| formula | symmetry | system | functional | volume per atom [A^3/atom] | expt. |
|---|---|---|---|---|---|
| LiTlS2 | No. 115 | - | GGA-PBEsol | 23.1 | - |
| CuInSnTe3Se | No. 1 | - | GGA-PBEsol | 30.2 | - |
| Y2IrAuC | No. 123 | - | GGA-PBEsol | 18.7 | - |
| GaAl3P2Sb2 | Cm | - | BEEF-vdW | 25.3 | - |
| cubic pyrochlore calcium pyrotantalate | - | uniaxially strained by -4.5% along [111] | MS0 | 12.7 | unstrained Ca2Ta2O7 (Fd-3m): volume = 12.67 Å³/atom (diffraction) |
| BeAg2TiO4 | No. 121 | - | r2SCAN+D3(BJ) | 11.9 | - |
| In2AlP2As | P3m1 | - | PET-MAD-S 1.6 (machine-learned potential) | 24.8 | - |
| chalcopyrite copper aluminum sulfide | No. 122 | - | r²SCAN | 18.4 | volume = 18.38 Å³/atom (diffraction) |